First-principles data

We ran PBEsol on Na2IrO3 [C2/m] (-1.2% uniaxial strain along [010]) and found that its net magnetic moment is 0.17 μB per atom.
When a two-dimensional crystal of PbS (lead sulfide) is calculated with PW91, the hole mass (harmonic mean over directions) is 0.179 m_e.
We ran PBE on HfNbGe$_2$O$_8$ [I$\bar{4}$, No. 82] (remark: doubtful) and found that its density of states within about 0.4 eV of the Fermi level is 0.229 states/eV per atom.
When FePt2Pd [P4/mmm] (on the lattice of FePt2Ni) is calculated with PBEsol, the net magnetic moment is 1.02 μB per atom.
When Sr2PdAu3Ge4 [I212121] is calculated with PBEsol, the formation energy is -0.58 eV per atom.
We ran PBEsol on inverse perovskite lithium barium fluoride and found that its lowest optical phonon at the zone centre (negative if imaginary) is 128.6 cm⁻¹, its mean electronic relative permittivity is 2.683, its long-wavelength refractive index (mean over directions) is 1.638 and its birefringence (extraordinary less ordinary index) is 0.000. Experimentally, it has a refractive index of 1.544 (powder, at 589 nm, grain immersion).
We ran MACE-MPA-0+D3(BJ) (machine-learned potential) on ordered Sr$_{0.5}$Ca$_{0.5}$TiO$_3$ [Cmmm, No. 65] and found that its volume is 11.7 Å³ per atom.
We ran RPBE+D3 on zinc-blende GaSb [F-43m] and found that its volume is 29.5 Å³ per atom.
We ran SevenNet-l3i5 (machine-learned potential) on CaMnSe3 [I4/m] (-0.75% biaxial strain in the (110) plane) (remark: not the ground state; doubtful: it relaxed to a cell whose proportions differ from the given one's by over 8%) and found that its volume is 22.5 Å³ per atom.
We ran PBEsol on MoRu [P$\bar{6}$m2, No. 187] (biaxially strained by -0.8% in the (0001) plane) and found that its volume is 14.1 Å³ per atom.
When a sheet of Zr4Se7S (on the lattice of Mo4Se7S) is calculated with PBEsol, the work function is 5.36 eV.
We ran MACE-MPA-0 (machine-learned potential) on Na$_5$InGe$_2$ [P2$_1$/m, No. 11] (+0.8% axial strain in the [100] direction) and found that its volume is 28.5 Å³ per atom.